{"compound": "BAs", "space_group": "#42", "method": "vdW-DF-cx", "remark": "doubtful: the gap is so narrow that the bands may be crossed or inverted", "calculated band gap [eV]": 0.04, "experiment": "BAs (zincblende, F-43m): band gap = 1.83 eV (single crystal, UV-Vis transmission)"}
{"compound": "WCrB8", "space_group": "#12", "system": "(100) in-plane biaxial strain of -3%", "method": "LDA", "calculated band gap [eV]": 0.00}
{"compound": "Hf2GeSiO8", "space_group": "#82", "system": "(001) in-plane biaxial strain of -0.8%", "method": "HSE06@PBE", "calculated band gap [eV]": 6.65}
{"compound": "In4AlP2Sb3", "space_group": "#160", "method": "HSE06+D3(BJ)", "calculated band gap [eV]": 0.00}
{"compound": "tetragonal BaTiO3", "space_group": "P4mm", "system": "-1.2% biaxial strain in the (001) plane", "method": "PBEsol", "calculated band gap [eV]": 1.80, "experiment": "unstrained BaTiO3 (P4mm): band gap = 3.4 eV"}
{"compound": "WCo2", "space_group": "P-3m1", "method": "r2SCAN", "calculated band gap [eV]": 0.00}
{"compound": "InScO3", "space_group": "#160", "method": "HSE06", "calculated band gap [eV]": 3.84}
{"compound": "GaTaC2", "space_group": "#156", "system": "with the lattice vectors of GaVC2", "method": "rSCAN", "calculated band gap [eV]": 0.00}